First-principles data

PBE run on Sc2TaNbN4 [No. 156], at 7.5 GPa finished: unit-cell parameter a = 3.060 Å, lattice parameter c = 21.06 Å, mass per unit volume = 8.167 g/cm3, average nearest-neighbor distance = 2.188 Å, shortest Nb nearest-neighbour distance = 2.130 Å, longest Nb bond length in the first coordination shell = 2.253 Å
r2SCAN run on RuPtInSb [No. 8] finished: unit-cell parameter a = 12.95 Å, lattice constant b = 4.279 Å, lattice parameter c = 5.598 Å, mass per unit volume = 11.46 g/cm3, average nearest-neighbor distance = 2.690 Å, lattice angle β of the conventional cell = 95.41 deg
PBE run on PdPtGeSi [No. 6], at 7.5 GPa finished: unit-cell parameter a = 5.637 Å, lattice constant b = 3.559 Å, lattice parameter c = 6.093 Å, mass per unit volume = 10.93 g/cm3, average nearest-neighbor distance = 2.448 Å, shortest Pt nearest-neighbour distance = 2.416 Å
r2SCAN run on In2Ga3AlP6 [No. 8], at 6 GPa finished: unit-cell parameter a = 19.17 Å, lattice constant b = 3.550 Å, lattice parameter c = 6.872 Å, mass per unit volume = 4.752 g/cm3, average nearest-neighbor distance = 2.368 Å, shortest Al nearest-neighbour distance = 2.353 Å
PBE run on Hf3Zr4N7 [No. 12] finished: unit-cell parameter a = 10.72 Å, lattice constant b = 3.230 Å, lattice parameter c = 9.695 Å, mass per unit volume = 9.923 g/cm3, average nearest-neighbor distance = 2.265 Å, lattice angle β of the conventional cell = 95.63 deg
PBE run on Fe3GeS4O [No. 187], +1.2% biaxial strain in the (0001) plane finished: unit-cell parameter a = 7.122 Å, lattice parameter c = 3.560 Å, mass per unit volume = 4.081 g/cm3, average nearest-neighbor distance = 2.233 Å, shortest S nearest-neighbour distance = 2.321 Å, longest S bond length in the first coordination shell = 2.501 Å
PBE+U run on Sr3Eu2Rh14B10 [No. 69] finished: unit-cell parameter a = 5.629 Å, lattice constant b = 9.936 Å, lattice parameter c = 28.92 Å
PBE run on Li4CS6O [P31m] finished: unit-cell parameter a = 5.668 Å, lattice parameter c = 6.808 Å, mass per unit volume = 2.175 g/cm3, average nearest-neighbor distance = 2.046 Å
PBE+D3(BJ) run on NbW2MoS8 [No. 25] finished: unit-cell parameter a = 3.191 Å, lattice constant b = 11.96 Å, lattice parameter c = 5.532 Å, mass per unit volume = 6.393 g/cm3, average nearest-neighbor distance = 2.410 Å, shortest S nearest-neighbour distance = 2.404 Å
PBE run on titanium monoarsenide [No. 194], started as P63/mmc finished: unit-cell parameter a = 3.651 Å, lattice parameter c = 12.10 Å, mass per unit volume = 5.841 g/cm3, average nearest-neighbor distance = 2.568 Å, d_min(Ti–any atom) = 2.541 Å [observed: a = 3.64, c = 12.06 Å (powder)]
rev-vdW-DF2 run on TaWSe4 [No. 187], +1.5% biaxial strain in the (0001) plane finished: unit-cell parameter a = 3.426 Å, lattice parameter c = 12.90 Å, mass per unit volume = 8.620 g/cm3, average nearest-neighbor distance = 2.586 Å, shortest Ta nearest-neighbour distance = 2.601 Å, longest Ta bond length in the first coordination shell = 2.601 Å [observed: unstrained W0.50Ta0.50Se2 (alloy, CdCl2 type, R-3m): density 8.999 g/cm³ (powder, X-ray density)]
PBE run on BaZrNi10 [No. 191], +1% biaxial strain in the (0001) plane finished: unit-cell parameter a = 4.954 Å, lattice parameter c = 7.967 Å, mass per unit volume = 7.998 g/cm3, average nearest-neighbor distance = 2.494 Å, shortest Ni nearest-neighbour distance = 2.399 Å, longest Ni bond length in the first coordination shell = 2.860 Å
PBEsol run on CrOsHgZn [No. 99], at 8 GPa finished: unit-cell parameter a = 3.189 Å, lattice parameter c = 5.734 Å, mass per unit volume = 14.47 g/cm3, average nearest-neighbor distance = 2.568 Å, ⟨d⟩ from the Os site to its 9 NNs = 2.666 Å
PBEsol run on HfSn3Se8 [No. 121], +0.75% biaxial strain in the (001) plane finished: unit-cell parameter a = 6.442 Å, lattice parameter c = 14.53 Å, mass per unit volume = 6.425 g/cm3, average nearest-neighbor distance = 2.650 Å, shortest Se nearest-neighbour distance = 2.600 Å, longest Se bond length in the first coordination shell = 3.119 Å
r2SCAN run on SrCaHf2O6 [No. 121] finished: unit-cell parameter a = 5.674 Å, lattice parameter c = 8.251 Å, mass per unit volume = 7.261 g/cm3, average nearest-neighbor distance = 2.163 Å, shortest Hf nearest-neighbour distance = 2.063 Å, longest Hf bond length in the first coordination shell = 2.076 Å
PBE run on Zn3S2Se [No. 21], -2.4% uniaxial strain along [010] finished: unit-cell parameter a = 3.859 Å, lattice constant b = 6.600 Å, lattice parameter c = 8.932 Å, mass per unit volume = 4.952 g/cm3, average nearest-neighbor distance = 2.414 Å, shortest S nearest-neighbour distance = 2.399 Å
r2SCAN run on Y4As2Te3 [P-43m] finished: unit-cell parameter a = 7.002 Å, mass per unit volume = 4.297 g/cm3, average nearest-neighbor distance = 2.934 Å
PBEsol run on ordered Sn0.5Ge0.5O2 [No. 31] finished: unit-cell parameter a = 3.066 Å, lattice constant b = 9.231 Å, lattice parameter c = 4.575 Å, mass per unit volume = 6.548 g/cm3, average nearest-neighbor distance = 1.941 Å, shortest Ge nearest-neighbour distance = 1.885 Å
rev-vdW-DF2 run on α-selenium(I) bromide, +1.6% biaxial strain in the (010) plane finished: unit-cell parameter a = 15.40 Å, lattice constant b = 6.333 Å, lattice parameter c = 4.800 Å, mass per unit volume = 4.508 g/cm3, average nearest-neighbor distance = 2.399 Å, shortest Br nearest-neighbour distance = 2.464 Å [observed: SeBr (Aea2): a = 14.069, b = 6.744, c = 5.309 Å (diffraction, on the paper's own axes)]
PBE run on Zn7Se2Te5 [R3m], -0.8% biaxial strain in the (0001) plane finished: unit-cell parameter a = 4.254 Å, lattice parameter c = 73.70 Å, mass per unit volume = 5.406 g/cm3, average nearest-neighbor distance = 2.583 Å, shortest Zn nearest-neighbour distance = 2.483 Å, longest Zn bond length in the first coordination shell = 2.676 Å
PBE run on Dy4Ni4Ge5As2 [No. 139] finished: unit-cell parameter a = 13.81 Å, lattice parameter c = 5.470 Å
PBEsol run on Ga2AlSb3 [Imm2] finished: unit-cell parameter a = 4.342 Å, lattice constant b = 13.01 Å, lattice parameter c = 6.122 Å, mass per unit volume = 5.106 g/cm3, average nearest-neighbor distance = 2.650 Å, shortest Al nearest-neighbour distance = 2.664 Å
PBE run on ScVC2 [No. 166], +0.75% biaxial strain in the (0001) plane finished: unit-cell parameter a = 3.097 Å, lattice parameter c = 15.34 Å, mass per unit volume = 4.688 g/cm3, average nearest-neighbor distance = 2.161 Å, shortest V nearest-neighbour distance = 2.121 Å, longest V bond length in the first coordination shell = 2.121 Å
PBEsol run on AlBSb2 [R3m], at 3 GPa finished: unit-cell parameter a = 3.933 Å, lattice parameter c = 20.13 Å, mass per unit volume = 5.197 g/cm3, average nearest-neighbor distance = 2.358 Å